RuGe in #198, on the lattice of RuSi; DFT-PBE; G_VRH 113.6 GPa; polycrystalline Young's modulus (Hill) 300.8 GPa; elastic stiffness c11 398.0 GPa; elastic stiffness c12 226.9 GPa; elastic stiffness c44 137.4 GPa
4H-silicon carbide, -1% uniaxial strain along [0001]; DFT-PBEsol; lowest optical phonon frequency at Γ (imaginary shown as negative) 188.7 1/cm; relative permittivity εr (electronic contribution, averaged over directions) 7.131 [experiment: unstrained SiC (4-layer polytype, P63mc): electronic permittivity 6.56 (in the basal plane, long-wavelength limit of Cauchy fit to measured indices)]
CaGeMoO₆ in #149; rVV10; volume 13 Å^3/atom
ordered W₀.₃₇₅Mo₀.₆₂₅N in #8; DFT-PBE; cell parameter a 9.948 Å; unit cell dimension b 5.747 Å; length of lattice vector c 5.707 Å; ρ 11.64 g/cm^3; average distance from each atom to its closest neighbor 2.165 Å; lattice angle β of the conventional cell 90.08 °
ordered YTa₀.₅Nb₀.₅O₄ in #5, -2% biaxial strain in the (001) plane; DFT-PBEsol (remark: doubtful); me* 1.50 m_e
ordered GeZr₀.₅Ti₀.₅O₃ in #107; WC; calculated min. direct gap 2.461 eV
ordered TlIn₀.₅Ga₀.₅Se₂ in #121, +3% uniaxial strain along [001]; DFT-PBE; strain energy per atom 5.185 meV per atom; σ_uniaxial (tensile > 0) 1.960 GPa
Ba₂SrTi₃O₉ in #25, -1% uniaxial strain along [010]; DFT-PBE (remark: without LO-TO splitting); maximum zone-center phonon frequency (no LO-TO splitting) 732 1/cm